DFT results

| compound | space group | case | expt. | functional | remark | result |
|---|---|---|---|---|---|---|
| B5P2AsSb2 | Imm2 | Ge_Sb center (site 1 of 2), 1 in 10 | - | LMBJ | - | computed widest gap near the Fermi level 0.929 eV; computed gap between filled and empty levels 0.000 eV |
| GeTi3O8 | P2/m | H_O center (site 1 of 4), 12.5% H | - | LDA | - | computed widest gap near the Fermi level 1.664 eV; computed gap between filled and empty levels 0.000 eV |
| FeSi-type RuSi | P213 | - | band gap 0.31 eV (activated resistivity) | HSE06 | - | computed widest gap near the Fermi level 0.756 eV; computed gap between filled and empty levels 0.756 eV |
| ordered NaBr0.25I0.75 | Pm-3m | - | - | DD-RSH-CAM | - | computed widest gap near the Fermi level 6.021 eV; computed gap between filled and empty levels 6.021 eV |
| In8P3As5 | R3m | neutral O interstitial, 48-atom cell | - | r2SCAN | - | computed widest gap near the Fermi level 0.386 eV; computed gap between filled and empty levels 0.386 eV |
| cubic Y2O3 | Ia-3 | - | band gap 5.6 eV (approximate value) | HSEsol | - | computed widest gap near the Fermi level 5.522 eV; computed gap between filled and empty levels 5.522 eV |
| rhombohedral LaAlO3 | R-3c | Pb substituting for Al, 25% Pb | undoped LaAlO3 (perovskite, R-3c): band gap 5.6 eV | vdW-DF-cx | doubtful: the moment doesn't fit the electron count, so bands are partly filled on this k-mesh | computed widest gap near the Fermi level 2.114 eV; computed gap between filled and empty levels 0.000 eV |
| ilmenite zinc metastannate | - | - | band gap 3.7 eV (powder, optical absorption) | DD-RSH-CAM | - | computed widest gap near the Fermi level 4.791 eV; computed gap between filled and empty levels 4.791 eV |
| sillimanite (Al2SiO5) | Pnma | - | band gap 9.1 eV (single crystal, XPS valence edge plus core-level electron energy loss onset) | HISS | - | computed widest gap near the Fermi level 8.260 eV; computed gap between filled and empty levels 8.260 eV |
| Cs2SnCl4Br2 | I4/mmm | Te_Cl center, 1 in 16 | - | HSE06 | - | computed widest gap near the Fermi level 1.475 eV; computed gap between filled and empty levels 1.475 eV; net spin moment of the cell 1 μB; largest spin moment on one atom 0.546 μB |
| Fr2LiInCl6 | Fm-3m | - | - | B3PW91 | - | computed widest gap near the Fermi level 4.553 eV; computed gap between filled and empty levels 4.553 eV |
| La2PtN2 | I4/mmm | As_N center, 1 in 10 | - | HSE12 | - | computed widest gap near the Fermi level 0.208 eV; computed gap between filled and empty levels 0.208 eV |
| BaCuAsS4 | I-4 | Se_S center, 3.12% Se | - | HSE06 | doubtful: the cell isn't fully relaxed | computed widest gap near the Fermi level 2.390 eV; computed gap between filled and empty levels 2.390 eV |
| MgCoF4 | Cmmm | O_F center (next to 1 Co and 2 Mg), under +1% of biaxial strain in the (001) plane ({001} on the underlying tetragonal axes), 6.25% O | - | HISS | doubtful | computed widest gap near the Fermi level 3.520 eV |
| Ca3SbBr3 | Pm-3m | neutral Sb interstitial, 28-atom cell | - | HSE06 | - | computed widest gap near the Fermi level 1.479 eV; computed gap between filled and empty levels 0.246 eV; net spin moment of the cell 1 μB; largest spin moment on one atom 0.283 μB |
| Ga3PAsSb | Pm | Cd_Ga center (site 6 of 6), 1 in 12 | - | MS2 | - | computed widest gap near the Fermi level 0.217 eV; computed gap between filled and empty levels 0.000 eV |
| Sr2CrTaO6 | I4/m | In_Sr center, 1 in 8 | - | evGW0@r2SCAN | not the ground state | computed widest gap near the Fermi level 1.730 eV; computed gap between filled and empty levels 1.463 eV |
| Ba3SSe2 | P-3m1 | - | - | PBEsol | - | computed widest gap near the Fermi level 1.803 eV; computed gap between filled and empty levels 1.803 eV |
| MgB2GeO6 | R-3 | Sb_Mg center, 25% Sb | - | optPBE-vdW | - | computed widest gap near the Fermi level 3.092 eV; computed gap between filled and empty levels 0.000 eV |
| scheelite-type lanthanum arsenate | - | Sb_As center, 1 in 10 | - | HSE06 | - | computed widest gap near the Fermi level 5.660 eV; computed gap between filled and empty levels 5.660 eV |
| Sr3CaIrO6 | R-3c | F_O center, 1 in 24 | - | HISS | - | computed widest gap near the Fermi level 2.308 eV; computed gap between filled and empty levels 2.230 eV; net spin moment of the cell 3 μB; largest spin moment on one atom 0.617 μB |
| ordered Mg0.5Hg0.5SnP2 | I-4 | - | - | HSE06 | - | computed widest gap near the Fermi level 1.320 eV; computed gap between filled and empty levels 1.320 eV |
| SiCl2 (silicon dichloride) | Pnma | neutral Si_Cl center (site 1 of 2), 24-atom cell | - | DD-r2SCANH | doubtful | computed widest gap near the Fermi level 2.208 eV |
| ordered Sc0.625In0.375N | R3m | - | - | HSE06 | - | computed widest gap near the Fermi level 1.815 eV; computed gap between filled and empty levels 1.815 eV |